Computed values

MACE-MPA-0 (machine-learned potential) predicts that monoclinic intermetallic Ta5Co (space group P2/m) has a volume of 17 Å³/atom.
Measurements on Ba3Lu4O9 (R3) find a volume of 16.24 Å³/atom (diffraction). r2SCAN gives rhombohedral barium lutetium oxide (Ba3Lu4O9) (space group R3) a volume of 16 Å³/atom.
SevenNet-l3i5 (machine-learned potential) gives monoclinic SnGeSeTe (space group Pm) a volume of 29 Å³/atom.
rVV10 gives triclinic SiGe2P3 (space group P-1) a volume of 22 Å³/atom.
PBEsol predicts that rhombohedral lanthanum bismuth aluminum oxide (LaBiAl2O6) (space group R3) (+2% biaxial strain in the (0001) plane) has a volume of 11 Å³/atom.
HSE06 predicts that hexagonal tungsten nickel gallium carbide (W4NiGaC2) (space group P-6m2) has a volume of 13 Å³/atom.
vdW-DF2 gives Sc3NiAl3Si2 (space group P-62m) a volume of 17 Å³/atom.
PET-MAD-S 1.6 (machine-learned potential) predicts that HfSnO4 (space group Cmmm) has a volume of 12 Å³/atom.